DFT results

[PBEsol] ZrN in P-62m, #189, -1.2% biaxial strain parallel to (0001): volume = 12.7 Å³/atom; vs experimental value: unstrained ZrN (Fm-3m): volume = 11.99 Å³/atom (diffraction)
[r²SCAN] Na2LiSb in F-43m, #216: hole mass (harmonic mean over directions) = 0.303 m_e
[r²SCAN] Ni5Ag in P4/mmm, #123: lowest optical phonon at the zone centre (negative if imaginary) = 85.18 cm⁻¹
[PBEsol] YTaAl4 in F-43m, #216: volume = 17.4 Å³/atom
[GAM] Sc2Se3 in C2/m, #12: volume = 25.7 Å³/atom
[PET-OMat-S (machine-learned potential)] Mg2Cu3S4Te in R3m, #160, +3% strain applied along the [0001] axis: energy relative to the unstrained cell = 4.615 meV/atom, uniaxial stress, positive in tension = 2.275 GPa
[PBEsol] InGa5As3Sb3 in P3m1, #156 (remark: doubtful: differences from other cells or methods may come from unequal k-meshes, smearings or other settings; without LO-TO splitting): top optical phonon = 255 cm-1
[DD-r2SCANH] orthorhombic YInO3, +0.8% biaxial strain parallel to (010): calculated smallest direct gap = 5.274 eV
[SCAN+rVV10] SiGeO4 in I4_1md, #109 (remark: doubtful: it includes the strain energy of another functional's geometry): energy of formation = -2.45 eV/atom
[r2SCAN+rVV10] Pb3S2Se in C2/c, #15: energy of formation = -0.71 eV/atom
[HSE06] CaIn2O4 in P21/m: hole mass (harmonic mean over directions) = 1.718 m_e, shear modulus (Hill average) = 41.97 GPa, Young's modulus (Hill average) = 111.1 GPa, highest zone-centre vibration of the computed cell = 589.4 cm⁻¹, Poisson's ratio (Hill average) = 0.324, longitudinal speed of sound in a polycrystal = 5.362 km/s
[PBEsol] Ta3Cu2Al3 in P3m1, #156: elastic constant C33 = 276.8 GPa, elastic constant C44 = 47.22 GPa, Poisson's ratio (Hill average) = 0.319, longitudinal speed of sound in a polycrystal = 4.659 km/s, transverse speed of sound in a polycrystal = 2.402 km/s, elastic Debye temperature = 316.4 K
[r2SCAN+rVV10] GeIn2S2Te2 in R3m, #160, lattice parameters set to SnIn2S2Te2 values (remark: without LO-TO splitting): top optical phonon = 232 cm-1
[HSE06] NaBiTi2O6 in Imm2 (remark: doubtful: this method may have relaxed the cell to another structure than the given one): calculated band gap = 4.12 eV; vs experimental value: Bi0.5Na0.5TiO3 (rhombohedral perovskite, R3c): band gap = 3.3 eV
[PBEsol] Nb4InB2P in P-6m2, #187: density of states within about 0.2 eV of the Fermi level = 0.238 states/eV per atom, shear modulus (Hill average) = 109.4 GPa, Young's modulus (Hill average) = 272.5 GPa, elastic constant C11 = 295.7 GPa, elastic constant C12 = 117.4 GPa, elastic constant C13 = 117.5 GPa
[r²SCAN] V in Im-3m, +1.5% uniaxial strain along [111]: resistivity times mean free path, ρλ (along c) = 3.401 10⁻¹⁶ Ω m², energy relative to the unstrained cell = 0.798 meV/atom, uniaxial stress, positive in tension = 0.935 GPa